DFT-PBEsol gives CdZnSeTe (#160) an electronic DOS in a window of about ±0.2 eV centered on the Fermi energy of 0.317 states/eV per atom and a Fermi-surface average of vF of 5.477 10⁵ m/s.
DFT-PBEsol predicts that AlNbO4 (P-421m) has a me* of 2.35 m0.
DFT (LDA) gives GeSiN2O (Cm) a directional harmonic mean hole mass ⟨1/mh*⟩⁻¹ of 1.764 m0.
PW91 gives 4H-gold (ε_[0001] = -1.5%, uniaxial) (remark: doubtful: the k-mesh, or the interpolation on it, may be too coarse) an electronic DOS in a window of about ±0.2 eV centered on the Fermi energy of 0.292 states/eV per atom.
DFT-r2SCAN gives yttrium fluoride (#221) an average volume per atom of 20.6 A^3/atom. In experiments on YF3 (Pnma), the volume is 11.95 Å³/atom (diffraction).
PET-OMat-S (machine-learned potential) predicts that ordered In0.6Al0.4P (#160) (remark: without LO-TO splitting) has a highest phonon wavenumber at q = 0 (without LO–TO splitting) of 442 cm-1.
RPBE gives chromium thiophosphate (#12) ((001) biaxial strain, ε = -1.5%) a maximum atom-resolved spin moment of 2.641 μB. In experiments on unstrained CrPS4 (C2/m), the ordered moment is 2.8 μB (for Cr, 3 K, neutron powder diffraction).
DFT (LDA) gives Na2ClF (#123) a single-crystal elastic constant C33 of 88.13 GPa, a single-crystal elastic constant C44 of 14.83 GPa, a Hill-averaged Poisson ratio of 0.257, an isotropic aggregate VP of 5.254 km/s, a shear sound speed (polycrystalline) of 3.003 km/s and a Debye temperature ΘD from the average sound velocity of 387.9 K.
MACE-MPA-0+D3(BJ) (machine-learned potential) gives SnGe2SiO8 (Cmm2) (+2% biaxial strain in the (001) plane) a strain-induced change in total energy of 8.423 meV/atom and a mean in-plane stress (negative in compression) of 6.565 GPa.
DFT (LDA) predicts that PbZnO2 (lead zinc oxide) (#129) ((001) biaxial strain, ε = +1%) has a me* of 0.25 m0.
HSE06@PBE gives Ge8SSe7 (Cm) a calculated electronic band gap of 1.29 eV.
PET-OMat-S (machine-learned potential) predicts that TaFe6Si6 (tantalum iron silicide) (#191) (remark: not the ground state) has a Voigt–Reuss–Hill shear modulus of 89.02 GPa, a Young's modulus (Voigt–Reuss–Hill average) of 229.9 GPa, a single-crystal elastic constant C11 of 279.0 GPa, a single-crystal elastic constant C12 of 169.1 GPa, a single-crystal elastic constant C13 of 102.4 GPa and a single-crystal elastic constant C33 of 345.6 GPa.
DFT-r2SCAN predicts that 2H-tungsten diselenide (under 6 GPa) has a calculated electronic band gap of 0.80 eV. Measurements on WSe2 (2H, P63/mmc) at ambient pressure find a band gap of 1.2 eV (bulk, indirect).
PET-OMAD-S (machine-learned potential) gives CsCl-type LiHg (#221) a Voigt–Reuss–Hill shear modulus of 16.73 GPa, a Young's modulus (Voigt–Reuss–Hill average) of 43.75 GPa, a single-crystal elastic constant C11 of 45.54 GPa, a single-crystal elastic constant C12 of 33.96 GPa, a single-crystal elastic constant C44 of 32.84 GPa and a Hill-averaged Poisson ratio of 0.307.
Tersoff (force field) gives zinc-blende SiGe (F-43m) (+0.75% biaxial strain in the (001) plane) a lowest zone-centre optic mode frequency (negative when imaginary) of 439.2 cm-1.
DFT-PBE predicts that K2NiF4-type Sr2MnO4 (under 6 GPa) has a calculated electronic band gap of 0.00 eV.
DFT-PBEsol gives AgAl3 (Pm-3m) (on the lattice of CuAl3) a lowest zone-centre optic mode frequency (negative when imaginary) of 136.9 cm-1.
MACE-MPA-0 (machine-learned potential) gives SnReSe4 (P2/m) (remark: doubtful: it includes the strain energy of another functional's geometry) an E_form of -0.17 eV atom⁻¹.
DFT (LDA) gives Sc2InN3 (scandium indium nitride) (#71) (ε = -3.6% along [100], all other strain components zero) a directional harmonic mean hole mass ⟨1/mh*⟩⁻¹ of 0.537 m0, a strain-induced change in total energy of 21.17 meV/atom and a longitudinal stress in uniaxial tension (+) or compression (−) of -17.18 GPa.
DFT-PBE predicts that AlB2-type vanadium diboride (#191) has an electronic DOS in a window of about ±0.2 eV centered on the Fermi energy of 0.393 states/eV per atom and a Fermi-surface average of vF of 5.040 10⁵ m/s.
GFN1-xTB (tight binding) gives AlB5N6 (#155) (ε_[11-20] = +1.6%, uniaxial) (remark: doubtful: it relaxed to a cell whose proportions differ from the given one's by over 8%) a calculated electronic band gap of 2.23 eV.
PET-OMat-S (machine-learned potential) gives intermetallic VCuNi (#44) a Voigt–Reuss–Hill shear modulus of 75.74 GPa, a Young's modulus (Voigt–Reuss–Hill average) of 199.2 GPa, a Hill-averaged Poisson ratio of 0.315, an isotropic aggregate VP of 5.871 km/s, a shear sound speed (polycrystalline) of 3.052 km/s and a Debye temperature ΘD from the average sound velocity of 446.8 K.
DFT-PBE predicts that a 2D sheet of chromium disulfide has a lowest zone-centre optic mode frequency (negative when imaginary) of 260.1 cm-1.
DFT-PBEsol gives Fe2Co4InAl (R-3m) (+3.6% biaxial strain in the (0001) plane) a calculated electronic band gap of 0.00 eV.